chalcopyrite MgSiP2, uniaxial strain ∥ [100]: -0.5% by DD-PBE0 → theoretical band gap 1.9 eV; vs observed: unstrained MgSiP2 (chalcopyrite, I-42d): band gap 2.34 eV (UV-vis-NIR transmittance)
C4H10Br2CuN10 (space group P-1), at 4 GPa by rVV10 (remark: doubtful) → directional harmonic mean hole mass ⟨1/mh*⟩⁻¹ 4.130 m_e
KGaSiS4 (space group I-4) by SevenNet-l3i5 (machine-learned potential) → bulk modulus B 22 GPa
HfZrN2 (space group R-3m) by PET-MAD-S 1.6 (machine-learned potential) → ΔHf -2.0 eV per atom
MoCo5Pt6 (space group Immm) by GGA-PBEsol → maximum first-shell bond length around molybdenum 2.674 Å
RuCo2GeSi2 (space group Amm2) by MS-PBEl → magnetic moment 0.3 μB per atom
CrNi2Al3 (space group P4/mmm), (001) biaxial strain, ε = -1% by GGA-PBEsol (remark: not the ground state) → volume 12 Å3/atom
MnBO3 (space group R-3c) by GGA-PBEsol → volume 9 Å3/atom
Ba2SnTe3 (space group C2/c), (001) biaxial strain, ε = -0.75% by B1WC → theoretical band gap 2.5 eV
C8H5ClN4 (space group P-1), at 4.5 GPa by HISS → theoretical minimum direct band gap 3.684 eV, directional harmonic mean hole mass ⟨1/mh*⟩⁻¹ 1.052 m_e
MoTiCSi (space group R3m) by TPSS → electronic DOS in a window of about ±0.2 eV centered on the Fermi energy 0.762 states/eV per atom, average vF 3.432 10⁵ m/s
MnPt3O6 (space group Cmmm) by r2SCAN+rVV10 (remark: not the ground state) → maximum local spin moment 4.385 Bohr magnetons
BaSrMg2In6 (space group C222), (001) biaxial strain, ε = -3% by HSE06 → volume 28 Å3/atom
NiCu3Ru5 (space group Imm2), (001) biaxial strain, ε = +0.5% by GGA-PBEsol → electronic DOS in a window of about ±0.2 eV centered on the Fermi energy 0.953 states/eV per atom, energy relative to the unstrained structure 0.850 meV atom⁻¹, avg. in-plane stress (+ = tension) 2.274 GPa
VCo7 (space group P-6m2) by r²SCAN (remark: doubtful) → second-order elastic constant C13 117.3 GPa, second-order elastic constant C33 385.1 GPa, second-order elastic constant C44 94.66 GPa, maximum local spin moment 1.886 Bohr magnetons, Poisson's ratio (Voigt–Reuss–Hill average) 0.307, polycrystalline longitudinal sound velocity 6.179 km/s
ZrTa5B6 (space group C2/m) by GGA-PBEsol → volume 12 Å3/atom